Formula  Symmetry  System  Method  Result  experiment
zinc-blende ZnS  F-43m  -1% biaxial strain in the (001) plane  DFT-PBEsol  lowest optical phonon at the zone centre (negative if imaginary) 284.5 cm⁻¹  -
LuAu3Al7  R-3c  -0.5% uniaxial strain along [11-20]  DFT (r2SCAN)  volume 17.6 Å³ per atom  unstrained LuAu3Al7 (R-3c): volume 17.52 Å³/atom (diffraction)